First-principles data

Compound & Space group & Case & Method & Remark & Result & measured \\
\hline
Ag$_4$SiO$_4$(001) surface & P4$_2$/n, tetragonal & slab thickness = 4.6 Å & HSE12s & - & theoretical band gap 1.72 eV & - \\
MgAu$_2$AgAl$_2$(11-20) surface & P-3m1, trigonal & slab thickness = 9.0 Å & GGA-PBEsol & doubtful & density of electronic states g(E) within roughly 0.2 eV on either side of the Fermi level 0.368 states/eV per atom & - \\
Ti$_4$PdZn & P4/mmm, tetragonal & - & PBEsol+DMFT & - & maximum long-time d-shell magnetic moment in the paramagnetic phase 0.121 μ_B; largest instantaneous d-shell moment m$_{inst}$ 1.694 μ_B; quasiparticle mass enhancement 1.166 & - \\
ThNiPb(110) surface & F-43m, cubic & slab thickness = 9.3 Å & GGA-PBEsol & - & electron affinity 3.40 eV & - \\
HgZn$_2$Te$_3$ & Imm2, orthorhombic & - & HISS+SOC & - & theoretical minimum direct energy gap 1.320 eV & - \\
Zn$_2$SnSiAs$_4$(100) surface & I-42m, tetragonal & slab thickness = 14.2 Å & GGA-PBEsol & - & electron affinity 4.80 eV & - \\
ZrS$_2$ & R-3m, rhombohedral & ultrathin sheet, number of layers: 1 & DFT-LDA & - & average electron effective mass 0.43 m0 & - \\
BiAlTe3 & P21/m & (001) surface, 21.4 Å film & HLE17 & - & electron affinity 4.66 eV & - \\
Hf$_2$Ti$_6$C$_5$ & Cm, monoclinic & tantalum at the hafnium position (Ta$_\text{Hf}$) (4-fold site), 1-in-4 replacement & HSE06 hybrid DFT & - & density of electronic states g(E) within roughly 0.4 eV on either side of the Fermi level 0.320 states/eV per atom & - \\
perovskite InCrO$_3$ & - & - & LDA+U & not the ground state & theoretical band gap 1.17 eV & - \\
LaCoPO & P4/nmm & - & HSE12s & - & maximum spin magnetic moment on a single atom 0.876 μ_B & ordered moment = 0.295 μB (powder, for Co, dc magnetisation in the ferromagnetic phase) \\
NaReF6 & Fm-3m & - & GGA-PBEsol & - & magnetization M 0.25 Bohr magnetons per atom & - \\
HfPtSe$_3$Te & Cm, monoclinic & - & rVV10 & - & theoretical band gap 0.00 eV & - \\
Ir4PtAl5 & P4/mmm & Ge substituting for Al (next to 8 Ir), 1 in 20 & SG4 & - & density of electronic states g(E) within roughly 0.4 eV on either side of the Fermi level 0.229 states/eV per atom & - \\
Cu$_2$AlTeSe$_2$ & Cm, monoclinic & phosphorus at the tellurium position (P$_\text{Te}$), 1-in-6 replacement & r²SCAN+rVV10 & doubtful: it includes the strain energy of another functional's geometry & substitution energy E$_{sub}$ 0.69 eV & - \\
ordered In$_{0.75}$Ga$_{0.25}$Se & P1, triclinic & - & B1WC & - & theoretical largest energy gap near the Fermi level 1.241 eV; theoretical electronic gap between occupied and empty levels 1.241 eV & - \\
Sr$_4$Ga$_3$Ge & Pmm2, orthorhombic & - & GGA-PBEsol & - & density of electronic states g(E) within roughly 0.4 eV on either side of the Fermi level 0.690 states/eV per atom & - \\
Cd$_4$HgS$_4$Se(010) surface & Imm2, orthorhombic & slab thickness = 6.3 Å & HISS & doubtful: it includes the strain energy of another functional's geometry & surface energy per unit area 0.42 J/m^2 & - \\
LaYO3 & P6/mmm & (10-11) surface, 4.0 Å film & r2SCAN meta-GGA & - & surface energy per unit area 0.70 J/m^2 & - \\
Li2AgI3 & Cmc21 & - & MACE-MPA-0+D3(BJ) (machine-learned potential) & - & bulk elastic modulus 21 GPa & - \\
In2NAs & Pmc21 & (110) surface, 6.7 Å film & BEEF-vdW & doubtful: it includes the strain energy of another functional's geometry & surface energy per unit area 0.50 J/m^2 & - \\
Ge$_7$S$_2$Se$_2$Te$_3$ & Cm, monoclinic & tin at the germanium position (Sn$_\text{Ge}$) (site 6 of 7), 1-in-28 replacement & r2SCAN meta-GGA & - & a 7.732 Å; lattice constant b 4.018 Å; cell length c 23.02 Å; mean distance between the dopant and its 6 nearest neighbours 3.082 Å; relative change in volume per atom 0.729 % & - \\
NaLaNiWO6 & P21/m & neutral O vacancy (site 2 of 4), 40-atom cell, from the pure elements & GGA-PBEsol & - & energy of formation 3.91 eV & - \\
thortveitite-type In$_2$Si$_2$O$_7$ & - & sulfur at the oxygen position (S$_\text{O}$) (site 3 of 3), 1-in-28 replacement & HSE06 hybrid DFT & - & theoretical largest energy gap near the Fermi level 3.708 eV; theoretical electronic gap between occupied and empty levels 3.708 eV & - \\
Al$_4$CO$_4$ & Cmc2$_1$, orthorhombic & - & evGW@r²SCAN & - & theoretical largest energy gap near the Fermi level 6.528 eV; theoretical electronic gap between occupied and empty levels 6.528 eV & - \\
Ti$_4$AuZnC$_2$ & P-6m2, hexagonal & nitrogen at the carbon position (N$_\text{C}$), 1-in-8 replacement & r2SCAN meta-GGA & - & density of electronic states g(E) within roughly 0.4 eV on either side of the Fermi level 0.610 states/eV per atom & - \\
TaRh$_2$Al(100) surface & I4/mmm, tetragonal & slab thickness = 8.1 Å & r2SCAN meta-GGA & - & theoretical band gap 0.00 eV & - \\
Zr$_5$Te$_4$ & I4/m, tetragonal & yttrium at the zirconium position (Y$_\text{Zr}$) (12-fold site), 1-in-15 replacement & GGA-PBEsol & - & density of electronic states g(E) within roughly 0.4 eV on either side of the Fermi level 0.703 states/eV per atom & - \\
RbKPt$_2$O$_4$ & Amm2, orthorhombic & - & r2SCAN meta-GGA & - & density of electronic states g(E) within roughly 0.2 eV on either side of the Fermi level 0.572 states/eV per atom & - \\
Rb$_2$VSe$_5$(001) surface & C2, monoclinic & slab thickness = 14.8 Å & r²SCAN+rVV10 & not the ground state & ionization energy 4.29 eV & - \\
NaFe$_2$BiO$_6$ & R3, rhombohedral & - & PBEsol+DMFT & - & maximum long-time d-shell magnetic moment in the paramagnetic phase 4.360 μ_B; largest instantaneous d-shell moment m$_{inst}$ 4.432 μ_B & - \\
Pb$_2$Cd$_2$S$_3$Te(010) surface & Cm, monoclinic & slab thickness = 10.2 Å & GGA-PBEsol & doubtful: the cells may differ in a second way, such as a distortion that only some of them made, so their differences needn't come from the stated change & surface energy per unit area 0.38 J/m^2 & - \\